Calculated properties

At the r2SCAN level, the (001) surface of PbTe2 (Pnnm) (11.8 Å film) shows a theoretical Eg of 0.3 eV.
According to BEEF-vdW, GaTi2N (R3m, #160) has a theoretical Eg of 0.0 eV.
At the r2SCAN level, Sn2AuPd8(110) surface (C2/m, #12) (7.8 Å thick film) shows a theoretical Eg of 0.0 eV.
At the MS1 level, PtSnZrSeS5 (Cm, #8) shows a theoretical Eg of 1.4 eV.
At the HSE06 level, CoIrGe2(110) surface (Fm-3m, #225) (4.2 Å thick film) shows a theoretical Eg of 0.0 eV.
According to HSE06, the (11-20) surface of V3Ru4Zn (R-3m) (4.2 Å film) has a theoretical Eg of 0.0 eV.
At the HISS level, CdMg2S2Se(010) surface (Cmc2_1, #36) (7.1 Å thick film) shows a theoretical Eg of 3.9 eV.
According to HSE06, CuLaSrTe3(010) surface (P2_1/m, #11) (4.4 Å thick film) has a theoretical Eg of 2.8 eV.
At the PBEsol level, ZnMgSrF6 (P312, #149) shows a theoretical Eg of 5.3 eV.
According to HSE03, a (10-10) film of Al5V (~13 Å thick ({11-20} of the parent hexagonal lattice), outermost Al replaced by In) has a theoretical Eg of 0.0 eV.
At the HSE06 level, NiRuSc2(110) surface (Fm-3m, #225) (6.7 Å thick film) shows a theoretical Eg of 0.0 eV.
At the HSE06 level, a (100) film of CuWTi (thickness ≈ 8 Å, indices referred to the ordered cell) shows a theoretical Eg of 0.0 eV.
At the HSE06 level, GaAu2La2 (P4/mbm, #127) shows a theoretical Eg of 0.0 eV.
At the r2SCAN level, Sc4Y4As4BiSb3 (R3m, #160) shows a theoretical Eg of 0.0 eV.
At the PBEsol level, a (010) film of Sr4RhAg (about 14 Å thick (on the ordered crystal's own axes), with La for the outermost Sr) shows a theoretical Eg of 0.0 eV.
At the LDA level, SrTeF6(100) surface (C2/m, #12) (8.9 Å thick film) shows a theoretical Eg of 4.8 eV.
At the r2SCAN+D3(BJ) level, RhCaSiN(100) surface (P4/nmm, #129) (3.9 Å thick film) (remark: doubtful: the gap is so narrow that the bands may be crossed or inverted) shows a theoretical Eg of 0.0 eV.
According to HSE06, AlNaPo2(101) surface (I4/mcm, #140) (10.7 Å thick film) has a theoretical Eg of 1.8 eV.
According to HSE06, Ni2Mo(11-20) surface (P6/mmm, #191) (10.1 Å thick film) has a theoretical Eg of 0.0 eV.
At the r2SCAN level, Au2YMg2(100) surface (I4/mmm, #139) (6.1 Å thick film) shows a theoretical Eg of 0.0 eV.
According to PBEsol, Co3Ta(100) surface (I4/mmm, #139) (5.4 Å thick film) has a theoretical Eg of 0.0 eV.
At the BEEF-vdW level, Ti4N5 (I4/m, #87) shows a theoretical Eg of 0.0 eV.
At the r2SCAN level, the (0001) surface of RbMo3Se3 (P63/m) (4.5 Å film) shows a theoretical Eg of 0.3 eV.
At the rSCAN level, ordered Mg0.5Hg0.5S(010) surface (Pmc2_1, #26) (21.0 Å thick film) shows a theoretical Eg of 1.7 eV.
According to rVV10, a sheet of Al2Se3 (P3m1) (2 layers) (remark: doubtful: the gap is so narrow that the bands may be crossed or inverted) has a theoretical Eg of 0.1 eV. In experiments on bulk Al2Se3 (α), the band gap is 3.1 eV.
According to HISS+SOC, M-fergusonite lutetium orthoniobate(010) surface (5.4 Å thick film) has a theoretical Eg of 6.5 eV.
At the WC level, Al2In2PAs3(11-20) surface (P3m1, #156) (10.3 Å thick film) shows a theoretical Eg of 1.3 eV.
At the PBEsol level, a (001) film of Ni2PtCo3 (t ≈ 10 Å, outermost Co atoms replaced with Fe) shows a theoretical Eg of 0.0 eV.
At the evGW0@r2SCAN level, CdI2-type CaI2 (P-3m1) shows a theoretical Eg of 6.5 eV. As measured, CaI2 (P-3m1) has a band gap of 6.0 eV.
At the PBE0 level, chalcopyrite ZnSiAs2 (I-42d) shows a theoretical Eg of 2.5 eV. Measurements on it find a band gap of 1.7 eV.
According to HSE06, a (110) film of ZnPdMg3 (ca. 9 Å thick, in the ordered crystal's own setting, outermost Mg sites occupied by Al) has a theoretical Eg of 0.0 eV.
At the HSE06 level, ordered HgSe0.5Te0.5(100) surface (P-4m2, #115) (20.2 Å thick film) shows a theoretical Eg of 0.5 eV.